DFT results

Crystal; Space group; Method; Calculated E_gap [eV]; expt.
AcP; Fm-3m; r2SCAN+rVV10; 0.33; -
CaSnN2; Pna21; HSE; 2.47; CaSnN2 (R-3m): band gap = 2.3 eV (UV-vis diffuse reflectance)
LuAcS3; Pnma; HSE; 1.51; -
Tl2TiF6; P-3m1; HSE; 5.68; -
K2(OH)Br; P21/m; G0W0 with spin-orbit coupling; 6.81; -
BaH2; P4/nmm; r2SCAN+rVV10; 2.91; -
BaPtH4; P4/m; r2SCAN+rVV10; 0.68; -
Cs2Mg(SeO3)2; R-3m; HSE; 6.00; -